In experiments on Rh (Fm-3m) at ambient pressure, the volume is 13.75 Å³/atom (diffraction). Rh (rhodium metal) (R-3m, rhombohedral) (under an applied pressure of 6 GPa) was studied in r2SCAN meta-GGA, where its volume equals 13.5 Å³ per atom.

KCa₂BiO₅ (Immm, orthorhombic) was studied in DFT (PBEsol), where its electron effective mass m* equals 0.58 m_e.